{"formula": "Sn4Cd2S3Te3", "sg": "No. 156", "xc": "r2SCAN meta-GGA", "atomic volume [Å³/atom]": 26.8}
{"formula": "GeSiC", "sg": "No. 46", "xc": "PET-OMat-S (machine-learned potential)", "atomic volume [Å³/atom]": 14.1}
{"formula": "Mo3GeSi5", "sg": "No. 107", "xc": "r2SCAN meta-GGA", "atomic volume [Å³/atom]": 13.7}
{"formula": "AgNi3Al4", "sg": "No. 123", "xc": "AM05", "atomic volume [Å³/atom]": 12.8}
{"formula": "Ca2CoPtN", "sg": "P4/mmm", "xc": "r2SCAN meta-GGA", "atomic volume [Å³/atom]": 17.2}
{"formula": "calcium titanate-type MgAl2O4", "xc": "DFT (PBEsol)", "atomic volume [Å³/atom]": 8.6, "experiment": "MgAl2O4 (Fd-3m): volume = 9.42 Å³/atom (diffraction)"}
{"formula": "SrMoS3", "sg": "No. 221", "xc": "MACE-MPA-0 (machine-learned potential)", "atomic volume [Å³/atom]": 21.9}
{"formula": "Cs2PuO2Br4", "sg": "No. 12", "xc": "DFT (PBEsol)", "atomic volume [Å³/atom]": 31.9}
{"formula": "Ti3MoRu3Co", "sg": "No. 99", "xc": "r2SCAN meta-GGA", "atomic volume [Å³/atom]": 14.2}
{"formula": "Sr2CoO2ClI", "sg": "I4mm", "xc": "r2SCAN meta-GGA", "atomic volume [Å³/atom]": 20.8}
{"formula": "Pb2Ga2O5", "sg": "No. 71", "xc": "SevenNet-l3i5 (machine-learned potential)", "atomic volume [Å³/atom]": 22.3}
{"formula": "Hf4Pt3Ag", "sg": "No. 6", "xc": "r2SCAN+rVV10", "atomic volume [Å³/atom]": 18.7}
{"formula": "Fe3Ge", "sg": "No. 221", "case": "uniaxially strained by -1% along [001]", "xc": "SCAN+rVV10", "atomic volume [Å³/atom]": 12.0, "experiment": "unstrained Fe3Ge (P63/mmc): volume = 12.21 Å³/atom (diffraction)"}
{"formula": "ZrCrSi4C6", "sg": "No. 25", "case": "uniaxially strained by -2% along [001]", "xc": "r2SCAN meta-GGA", "atomic volume [Å³/atom]": 11.3}
{"formula": "In2Au2Al3Sb7", "sg": "No. 160", "xc": "PET-OMat-S (machine-learned potential)", "atomic volume [Å³/atom]": 31.8}
{"formula": "Co2MnGa", "sg": "No. 123", "case": "initialized in form 1 of P4/mmm", "xc": "r2SCAN-L", "atomic volume [Å³/atom]": 11.6}